Simulation summary

Formula	Symmetry	Functional	Remark	Formation energy [eV/atom]	experimental value
Mo2W2Te5Se3	Pm	SevenNet-l3i5 (machine-learned potential)	doubtful: it includes the strain energy of another functional's geometry	-0.33	-
Ni2Si	P-62m	MACE-MPA-0 (machine-learned potential)	-	-0.55	Ni2Si (Pnma): formation enthalpy = -141 kJ/mol (thermochemical value of Oelsen and Samson-Himmelstjerna)
HgBa2Ge	Fm-3m	PET-OMAD-S (machine-learned potential)	-	-0.54	-
SrYGa4	F-43m	LDA	-	-0.52	-
ScSrPO	Pmc2_1	MACE-MPA-0+D3(BJ) (machine-learned potential)	-	-2.18	-
ordered Sr0.5Ca0.5O	I4_1/amd	r²SCAN	-	-3.10	-
CdAt2	I-42d	PET-MAD-S 1.6 (machine-learned potential)	-	-0.72	-
GaNiPdHf	F-43m	RPA@r2SCAN	-	-0.61	-
KIF	I4/mmm	PET-MAD-S 1.6 (machine-learned potential)	-	-2.01	-
AuKCl2	R-3m	HSE06	-	-1.21	-
ordered K0.75Rb0.25F	Cmmm	GGA-PBEsol	-	-2.70	-
silver gallium oxide (AgGaO2)	I-42d	SevenNet-0 (machine-learned potential)	-	-1.20	-